GGA-PBEsol run on CuPdSr₂As₂ (space group No. 187) (remark: doubtful: two programs disagree under PBEsol) finished: bare c-axis plasma frequency ωp,c = 0.150 eV, c-axis resistivity scaling figure of merit (ρ0λ) = 15770 10⁻¹⁶ Ω m²
HISS run on Rh₂BaP₂ (space group No. 139) finished: calculated energy gap = 0.00 eV; vs experiment: band gap = 0 eV (a metal, no gap)